Calculated properties

Formula; Space group; System; expt.; Functional; Result
triclinic Sc8Hf2Zr; P-1; Nb replacing Sc (NbSc) (next to 2 Hf, 9 Sc and 1 Zr), 1-in-24 replacement; -; r2SCAN; "lattice constant a 4.534 Å; lattice constant b 7.214 Å; lattice constant c 8.594 Å; mean distance from the doped site to its 12 nearest neighbours 3.179 Å; change in volume per atom -1.199 %"
CdI2-type HfTe2; -; Ge replacing Te (GeTe), 1-in-18 replacement; -; r2SCAN+D3(BJ); "lattice constant a 3.947 Å; lattice constant c 6.665 Å; mean distance from the doped site to its 3 nearest neighbours 2.670 Å; change in volume per atom -2.218 %"
orthorhombic ScZnSn; Pnma; -; -; r2SCAN; "lattice constant a 6.797 Å; lattice constant b 4.298 Å; lattice constant c 8.278 Å; density 6.291 g/cm³; mean distance to the nearest neighbour 2.771 Å; shortest distance between two atoms 2.640 Å"
monoclinic Ga6Al2N5P3; Cm; -; -; r2SCAN; "lattice constant a 12.77 Å; lattice constant b 3.409 Å; lattice constant c 11.79 Å"
tetragonal Zr2NbRh; P4/mmm; -; -; r2SCAN; "lattice constant a 3.315 Å; lattice constant c 6.879 Å; density 8.308 g/cm³; mean distance to the nearest neighbour 2.882 Å; shortest distance between two atoms 2.856 Å"
monoclinic La6Bi3SbTe2; C2/m; -; -; r2SCAN; "lattice constant a 20.30 Å; lattice constant b 4.665 Å; lattice constant c 9.313 Å"
CaLi4As2; C2/m; -; -; PBEsol; "lattice constant a 7.515 Å; lattice constant b 4.340 Å; lattice constant c 8.029 Å; density 2.906 g/cm³; mean distance to the nearest neighbour 2.633 Å; mean distance from As to its 10 nearest neighbours 2.796 Å"
LiLa4Ti3O12; P-1; -; -; r2SCAN; "lattice constant a 5.560 Å; lattice constant b 5.580 Å; lattice constant c 7.864 Å"
rhombohedral Pd5In; R32; -; -; r2SCAN; "lattice constant a 4.836 Å; lattice constant c 13.89 Å"
tetragonal SrRhCoSi2; I-4m2; Ge replacing Si (GeSi), 1-in-10 replacement; -; r2SCAN; "lattice constant a 4.028 Å; lattice constant c 10.71 Å; mean distance from the doped site to its 4 nearest neighbours 2.411 Å; change in volume per atom 0.667 %"
CaCu2O3; Pmmn; Pd substituting for Ca, 1 in 8; -; r2SCAN; "lattice constant a 4.078 Å; lattice constant b 9.985 Å; lattice constant c 3.530 Å; mean distance from the doped site to its 6 nearest neighbours 2.240 Å; change in volume per atom -1.487 %"
rhombohedral Zr3Ir4; R-3; Mn replacing Ir (MnIr) (14-fold site), 1-in-16 replacement; -; r2SCAN; "lattice constant a 12.27 Å; lattice constant c 5.626 Å; mean distance from the doped site to its 14 nearest neighbours 2.973 Å; change in volume per atom 0.376 %"
famatinite Cu3SbS4; -; Cd replacing Sb (CdSb), 1-in-4 replacement; -; r2SCAN; "lattice constant a 5.354 Å; lattice constant c 10.77 Å; mean distance from the doped site to its 4 nearest neighbours 2.496 Å; change in volume per atom -0.369 %"
Ge3Si; P21/m; Ga substituting for Ge (site 4 of 6), 1 in 24; -; r2SCAN; "lattice constant a 6.846 Å; lattice constant b 3.955 Å; lattice constant c 13.02 Å; mean distance from the doped site to its 4 nearest neighbours 2.415 Å; change in volume per atom 0.069 %"
tetragonal HfRh4Zn2Si; P4/mmm; Ge replacing Si (GeSi), 1-in-4 replacement; -; r2SCAN; "lattice constant a 4.187 Å; lattice constant c 6.387 Å; mean distance from the doped site to its 8 nearest neighbours 2.580 Å; change in volume per atom 0.565 %"
monoclinic CaSb2F12; C2; -; -; r2SCAN+D3(BJ); "lattice constant a 5.147 Å; lattice constant b 8.857 Å; lattice constant c 9.640 Å; density 3.936 g/cm³; mean distance to the nearest neighbour 1.920 Å; β of the conventional cell 100.8 °"
trigonal GaAl2PAs2; P3m1; Mg replacing Ga (MgGa) (next to 1 As and 3 P), 1-in-8 replacement; -; r2SCAN; "lattice constant a 3.973 Å; lattice constant c 19.48 Å; mean distance from the doped site to its 4 nearest neighbours 2.514 Å; change in volume per atom 0.765 %"
Sc2MoGa5; I4mm; Zr substituting for Sc, 1 in 8; -; r2SCAN; "lattice constant a 6.183 Å; lattice constant c 6.957 Å; mean distance from the doped site to its 14 nearest neighbours 3.007 Å; change in volume per atom 0.098 %"
rhombohedral TcCl3; R-3m; -; a = 10.104, c = 20.12 Å (140 K, diffraction); r2SCAN+rVV10; lattice constant a 10.15 Å
CuAu-type NbIr; -; -; a = 2.848, c = 3.863 Å (diffraction); PBEsol; "lattice constant a 2.840 Å; lattice constant c 3.858 Å"
tetragonal MnPtNi2N; P4/mmm; Cd replacing Mn (CdMn), 1-in-8 replacement; -; r2SCAN; "lattice constant a 3.792 Å; lattice constant c 7.946 Å; mean distance from the doped site to its 2 nearest neighbours 2.248 Å; change in volume per atom 1.592 %"
KCrS2O8; P-3; -; a = 4.756, c = 8.048 Å (298 K, neutron powder diffraction); r2SCAN; "lattice constant a 4.770 Å; lattice constant c 8.020 Å"
TiSi2-type RuAl2; -; Co replacing Al (CoAl), 1-in-16 replacement; -; r2SCAN; "lattice constant a 4.695 Å; lattice constant b 7.948 Å; lattice constant c 8.805 Å; mean distance from the doped site to its 10 nearest neighbours 2.619 Å; change in volume per atom -0.396 %"
rhombohedral MnV2ZrO6; R3; Cd replacing vanadium (Cd_V) (site 1 of 2), 1-in-8 replacement; -; r2SCAN; "lattice constant a 5.235 Å; lattice constant c 14.13 Å; mean distance from the doped site to its 6 nearest neighbours 2.255 Å; change in volume per atom 2.072 %"